crystal & space group & functional & atomic volume [Å³ per atom] & observed \\
\hline
YSc2AlN4 & Pmmm & LDA & 11.1 & - \\
zinc-blende HgS & - & GGA-PBEsol & 25.5 & volume 25.05 Å³/atom (diffraction) \\
CsLuS2 & R-3m & PET-OMAD-S (machine-learned potential) & 26.9 & - \\
Ti3Sn & Cmcm & GGA-PBEsol & 17.4 & - \\
Si5C2Ge3 & Cm & GGA-PBEsol & 16.0 & - \\
Sb3As & R3m & PET-OMat-S (machine-learned potential) & 29.5 & - \\
monoclinic InGaO3 & - & GGA-PBEsol & 12.4 & InGaO3 (P63/mmc): volume 11.42 Å³/atom (diffraction) \\
B2NAs & Cm & GFN1-xTB (tight binding) & 9.5 & - \\